Simulation summary

We ran LDA on NaZr2AsTe2 (R-3m) and found that its E_form is -1.11 eV atom⁻¹. We ran r2SCAN+rVV10 on BTb (Cmcm) and found that its E_form is -0.48 eV atom⁻¹. We ran r²SCAN on Ag3TaTe4 (P-43m) and found that its E_form is -0.27 eV atom⁻¹. When ILa2Ni2 (C2/m) (ISPIN = 1) is calculated with r2SCAN+rVV10, the E_form is -0.77 eV atom⁻¹. We ran HSE06+D3 on I7Ta3Te (P63mc) and found that its E_form is -0.55 eV atom⁻¹. We ran r²SCAN on D023-Ga3Zr and found that its E_form is -0.52 eV atom⁻¹. Measurements on WS2 (P63/mmc) find a formation enthalpy of -259.41 kJ/mol (298 K). We ran r2SCAN+rVV10 on tungstenite (tungsten disulfide) (P63/mmc) and found that its E_form is -0.91 eV atom⁻¹. When CuRh2Sb (I4/mmm) is calculated with r2SCAN+rVV10, the E_form is -0.32 eV atom⁻¹. When K2Sb2Se6Sn (P-3) is calculated with r2SCAN+rVV10, the E_form is -0.71 eV atom⁻¹. As measured, GaSe (P-6m2) has a formation enthalpy of -159 kJ/mol (298 K). We ran r2SCAN+rVV10 on gallium selenide (I4/mmm) and found that its E_form is -0.45 eV atom⁻¹. We ran r²SCAN on zirconium thallium carbide MAX phase and found that its E_form is -0.75 eV atom⁻¹. When InScZr2 (P4/mmm) is calculated with PBEsol, the E_form is -0.29 eV atom⁻¹.